Simulation summary

Al$_2$NP$_2$Sb [I$\bar{4}$m2, #119] / PW91 / calculated band gap 0.00 eV
AgCu2Sn [R3m] / DFT (PBE) / calculated band gap 0.00 eV
rutile FeF2 [P42/mnm], on the lattice of MnF2 / DFT (PBEsol) (remark: doubtful: the gap is so narrow that the bands may be crossed or inverted) / calculated band gap 0.05 eV
LaNaO$_6$Zr$_2$ [Amm2, #38] / HSE06@PBE / calculated band gap 5.40 eV
CaMg2Bi2 [P-3m1], +1% uniaxial strain along [1-100], other dimensions held / r2SCAN0 / calculated band gap 1.95 eV
SSnTe, sheet, biaxial in-plane strain ε = +0.5% / DFT (PBE) / calculated band gap 0.00 eV
Mg$_6$SeTe$_7$Zn$_2$ [Imm2, #44] / HSE06@PBE / calculated band gap 1.14 eV
O$_2$Si [P6$_2$22, #180] / HSE06@PBE / calculated band gap 7.38 eV; vs lab value: O2Si (hexagonal, P3121): band gap = 8.9 eV (direct)
Ge$_4$Si$_3$Sn [Cm, #8] / rev-vdW-DF2 / calculated band gap 0.00 eV
Ga5AlP6 [C222], -1.2% biaxial strain in the (001) plane / DFT (PBEsol) / calculated band gap 1.35 eV
TaSnS2Se2 [C2/m] / DFT (LDA) / calculated band gap 0.00 eV
MoSTe$_3$W [P3m1, #156], (0001)-plane biaxial strain: -2.4% / DFT (LDA) / calculated band gap 0.47 eV
GeO$_4$Si [C2, #5], at a pressure of 6 GPa / PBE0@PBE / calculated band gap 7.11 eV
As$_2$CaCd$_2$ [P$\bar{3}$m1, #164], (0001)-plane biaxial strain: -1.5% / PBEsol+D3(BJ) / calculated band gap 0.40 eV
Co$_3$Fe$_2$Ni$_2$Pd [Pmm2, #25] / DFT (PBE) / calculated band gap 0.00 eV
chromite (Cr$_2$FeO$_4$) / DFT (LDA) / calculated band gap 0.00 eV; vs lab value: Cr2FeO4 (Fddd): band gap = 2.5 eV (single crystal, 10 K, optical conductivity onset from reflectivity)